Simulation summary

With PBE+D3(BJ), we obtain for ordered Ga₀.₅Al₁.₅O₃ [R3, No. 146] a calculated direct band gap of 4.890 eV. Experiment gives Ga0.5Al1.5O3 (alloy, R-3c) a band gap of 7.88 eV (film, XPS energy-loss onset).
Calculations on Mg2GeO4 [Fd-3m] (+1% biaxial strain in the (110) plane) with PBEsol yield a mean atomic volume of 10.2 A^3/atom. In experiments on unstrained Mg2GeO4 (Fd-3m), the volume is 10.01 Å³/atom (diffraction).
With PET-MAD-S 1.6 (machine-learned potential), we obtain for wurtzite AlAs [P63mc] (on the lattice of GaAs) a Voigt–Reuss–Hill shear modulus of 39.98 GPa, a Young's modulus (Voigt–Reuss–Hill average) of 100.9 GPa, an elastic stiffness constant C11 of 130.7 GPa, an elastic stiffness constant C12 of 48.15 GPa, an elastic stiffness constant C13 of 31.89 GPa and an elastic stiffness constant C33 of 149.5 GPa. As measured, unstrained AlAs (F-43m) has a shear modulus of 44 GPa and a Young's modulus of 116 GPa.
Calculations on a two-dimensional crystal of ordered SnS₀.₅Se₁.₅ with PBE yield a calculated direct band gap of 0.897 eV.